DFT results

Q: What does GGA-PBE give for BaMgFeH6 (space group F-43m)?
A: The volume is 10.9 Å³/atom.

In the lab, TiO2 (P21/c) at ambient pressure shows a volume of 8.68 Å³/atom (diffraction).
Q: What does GGA-PBEsol give for baddeleyite-type TiO2 (space group P21/c) (at 7.5 GPa)?
A: The volume is 9.2 Å³/atom.

Task: estimate the SevenNet-l3i5 (machine-learned potential) result for GaAlNP (space group Pmc2_1, #26) (under biaxial strain of +0.75% in the (001) plane).
Answer: volume 15.4 Å³/atom

Task: estimate the rev-vdW-DF2 result for Al2B3N4Sb (space group Cm) (at 4.5 GPa).
Answer: volume 11.2 Å³/atom